First-principles data

Sc3SnC (space group Pm-3m)
functional: r²SCAN
volume: 18.6 Å³ per atom

HfTiSi2O8 (space group I-4m2)
functional: MACE-MPA-0 (machine-learned potential)
volume: 10.5 Å³ per atom

Pb2MgSSe2 (space group Immm)
functional: MACE-MPA-0 (machine-learned potential)
volume: 26.4 Å³ per atom

C1b MnCoSb
functional: MACE-MPA-0 (machine-learned potential)
volume: 17.9 Å³ per atom

PtNiSi2 (space group Pmn21), -1% [010] uniaxial strain
functional: PBEsol
volume: 13.4 Å³ per atom

C15 ScAl2 (space group Fd-3m)
functional: PBE
volume: 18.2 Å³ per atom

bcc Au
functional: optB88-vdW
volume: 17.9 Å³ per atom
measured: Au (Fm-3m): volume = 16.96 Å³/atom (diffraction)

ZrCuSiAs (space group P4/nmm)
functional: SevenNet-l3i5 (machine-learned potential)
volume: 16.4 Å³ per atom

ScInO3 (space group R32), 4 GPa
functional: MACE-MPA-0 (machine-learned potential)
volume: 12.3 Å³ per atom

SnSi2O6 (space group C2), +2% [001] uniaxial strain
functional: PBEsol
volume: 14.3 Å³ per atom

In3Ga2AlN6 (space group Cm)
functional: PET-MAD-S 1.6 (machine-learned potential)
volume: 13.2 Å³ per atom

VWO4 (space group Pmn21)
functional: PBE
volume: 10.8 Å³ per atom

TaNb2MoCo8 (space group P3m1)
functional: PBE
volume: 12.6 Å³ per atom

Al2YN3 (space group Immm)
functional: PBE
volume: 10.8 Å³ per atom

2H-CuAlO2 (space group P63/mmc), at 12 GPa
functional: PBEsol
volume: 9.3 Å³ per atom
measured: CuAlO2 (P63/mmc) at ambient pressure: volume = 9.99 Å³/atom (diffraction)

BiRuO3 (space group R3c), -3.6% biaxial strain in the (0001) plane
functional: PBE
volume: 12.6 Å³ per atom

K2MgHfO4 (space group C2/m), -1% uniaxial strain along [001]
functional: PET-OMat-S (machine-learned potential)
volume: 13.8 Å³ per atom

ZrNb2MoN4 (space group P2/m), -1.6% [010] uniaxial strain
functional: PBEsol
volume: 10.7 Å³ per atom

Cs2Mg2SbBi (space group P4mm)
functional: PBE+D3(BJ)
volume: 36.5 Å³ per atom

WMoS2Se2 (space group Pm), -1% (001) biaxial strain
functional: PBE+D3(BJ)
volume: 18.3 Å³ per atom

perovskite CsCdF3
functional: PBEsol
volume: 18.1 Å³ per atom

KMnP (space group P4/nmm)
functional: PET-OMat-S (machine-learned potential)
remark: not the ground state
volume: 25.8 Å³ per atom
measured: volume = 23.36 Å³/atom (diffraction)

In2PSb (space group P3m1), 1 GPa
functional: SevenNet-0 (machine-learned potential)
volume: 30.6 Å³ per atom

BaPI (space group Cc), +0.8% biaxial strain in the (010) plane
functional: PET-OMat-S (machine-learned potential)
volume: 37.4 Å³ per atom